Simulation summary

crystal  symmetry  system  functional  remark  result  lab value
NbTiO4  I-4m2  (001) biaxial strain, ε = +2.4%  DFT-PBE  -  magnetic moment per atom 0.10 μB/atom  -
BaYAs  I4/mmm  -  SevenNet-l3i5 (machine-learned potential)  -  lowest zone-centre optic mode frequency (negative when imaginary) -42.01 1/cm  -
NaAlH4  I41/a  -  PBE+D3  -  cell volume per atom 11.2 A^3/atom  volume = 11.92 Å³/atom (diffraction)
IrO2  P42/mnm  -2% uniaxial strain along [001]  PET-OMAD-S (machine-learned potential)  -  strain-induced change in total energy 6.009 meV per atom; uniaxial normal stress (compression negative) -9.160 GPa  -
Ge2Sn  I-4m2  -  DFT-PBE  -  computed energy gap 0.00 eV  -
TiWSi2  Pmc2_1  under uniaxial strain of -1% in the [001] direction  DFT-PBE  -  computed energy gap 0.00 eV  -
Ge5SiN8  R-3m  +3% biaxial strain in the (0001) plane  DFT-PBEsol  -  cell volume per atom 10.2 A^3/atom  -
InScO3  R32  -  MACE-MPA-0+D3(BJ) (machine-learned potential)  -  lowest zone-centre optic mode frequency (negative when imaginary) 152.4 1/cm  -
PbCdO2  P4/nmm  -  HSEsol  -  computed energy gap 2.25 eV  -
GeSb2Se2Te2  -  two-dimensional structure, -0.75% uniaxial strain along the shortest lattice vector  DFT (LDA)  doubtful  ionization potential (IP) 6.07 eV  -
YSiGeNbSe8  I-4m2  -  DFT (LDA)  -  cell volume per atom 24.6 A^3/atom  -
In2GaP2As  P3m1  -  HSE06+D3(BJ)  -  computed energy gap 0.81 eV  -
CoPtSi2  Pmc2_1  under uniaxial strain of +2.4% in the [100] direction  DFT-PBE  -  cell length a 3.477 angstrom; unit-cell parameter b 5.912 angstrom; unit-cell parameter c 5.282 angstrom; crystallographic density D_x 9.488 g/cc; average nearest-neighbour interatomic distance 2.310 angstrom; shortest Co–neighbor distance in the first coordination shell 2.275 angstrom  -
AlSrLi3Te4  P-43m  (001) biaxial strain, ε = +2%  DFT (LDA)  -  cell volume per atom 30.5 A^3/atom  -
Au5Ag3Sn8  P-3m1  -  DFT-PBE  -  computed energy gap 0.00 eV  -
Nb2Ta2CN3  I4/mmm  (001) biaxial strain, ε = -1.5%  DFT-PBEsol  -  cell volume per atom 10.3 A^3/atom  -